triclinic C18H10Cl2O2S2 in P-1, -2.4% uniaxial strain parallel to [100]
functional: LAK
remark: doubtful
me*: 6.50 m_e

SiN2 in Pa-3
functional: GGA-PBEsol
remark: doubtful
directional harmonic mean hole mass ⟨1/mh*⟩⁻¹: 0.703 m_e

orthorhombic W2NiPt in Cmcm
functional: r²SCAN
average volume per atom: 14.3 Å³ per atom

tetragonal ZrVNbSb in I4/mmm
functional: r²SCAN
ρ_calc: 7.880 g/cm^3
avg. NN distance rNN: 2.895 angstrom
unit-cell parameter a: 4.998 angstrom
lattice constant c: 12.04 angstrom
average V-site bond length (10 nearest neighbors): 2.938 angstrom

orthorhombic SrPtO3 in Cmcm
functional: r2SCANh
calculated bandgap energy: 2.39 eV

trigonal BaVAsO6 in P312
functional: r²SCAN
average volume per atom: 13.8 Å³ per atom

rhombohedral RbLaSe2 in R-3m
functional: HSE
calculated bandgap energy: 3.07 eV

Hf4Zr2CoBi2 in Amm2
functional: GGA-PBEsol
compression modulus: 122 GPa

GdPd2Si2 in I4/mmm, -4.5% uniaxial strain along [001], other dimensions held
functional: PBEsol+SOC
net magnetic moment μ: 1.40 μB per atom

MgCu2O3 in Pmmn, -0.5% uniaxial strain along [100]
functional: GGA-PBEsol
energy difference ΔE with respect to the unstrained lattice: 0.262 meV per atom
longitudinal stress in uniaxial tension (+) or compression (−): -1.404 GPa

monoclinic Ta2Ni7 in C2/m
functional: SevenNet-l3i5 (machine-learned potential)
E_form: -0.30 eV atom⁻¹

AuCu in Pm-3m, +2.4% biaxial strain in the (001) plane, other dimensions held
functional: SG4
density of states within about 0.2 eV of the Fermi energy: 0.314 states/eV per atom
mean Fermi velocity ⟨vF⟩: 10.53 10⁵ m/s
energy difference ΔE with respect to the unstrained lattice: 14.30 meV per atom
direction-averaged in-plane stress σip (positive for tension): 6.852 GPa

rhombohedral V3Cr4 in R-3, +1% uniaxial strain parallel to [0001]
functional: r²SCAN
average volume per atom: 12.0 Å³ per atom

trigonal La9Fe2Sn3 in P-3m1
functional: PET-OMat-S (machine-learned potential)
average volume per atom: 30.5 Å³ per atom

tetragonal ordered AlP0.25As0.25Sb0.5 in I-42m
functional: HSE
calculated bandgap energy: 1.60 eV

TaW7 in C2/m
functional: AM05
remark: doubtful: it includes the strain energy of another functional's geometry
E_form: -0.04 eV atom⁻¹

monoclinic Pb6SSeTe4 in Cm, ε_biax = -3% in the (100) plane
functional: MACE-MPA-0 (machine-learned potential)
average volume per atom: 31.7 Å³ per atom

hexagonal Hf4MgC2As in P-6m2, -0.8% uniaxial strain parallel to [0001]
functional: LDA
density of states within about 0.2 eV of the Fermi energy: 0.623 states/eV per atom

tetragonal LuBiAl2O6 in P4/mmm
functional: HSE
remark: doubtful: it includes the strain energy of another functional's geometry
E_form: -2.61 eV atom⁻¹

cubic Ca6Si2NF in Fm-3m
functional: WC
E_form: -1.31 eV atom⁻¹

Cs2Na2HfTe4 in C222
functional: GGA-PBEsol
average volume per atom: 42.2 Å³ per atom

gamma-molybdenum monocarbide in P-6m2
functional: MACE-MPA-0 (machine-learned potential)
compression modulus: 366 GPa

Nb4GaS8 in F-43m, at 2 GPa
functional: GGA-PBEsol
average volume per atom: 18.3 Å³ per atom
experiment: Nb4GaS8 (F-43m) at ambient pressure: volume = 19.15 Å³/atom (50 K, diffraction)

tetragonal ordered Zn0.5Cd0.5Te in P-4m2, ε = +3% along [110], all other strain components zero
functional: bond-order (force field)
energy difference ΔE with respect to the unstrained lattice: 5.519 meV per atom
longitudinal stress in uniaxial tension (+) or compression (−): 1.894 GPa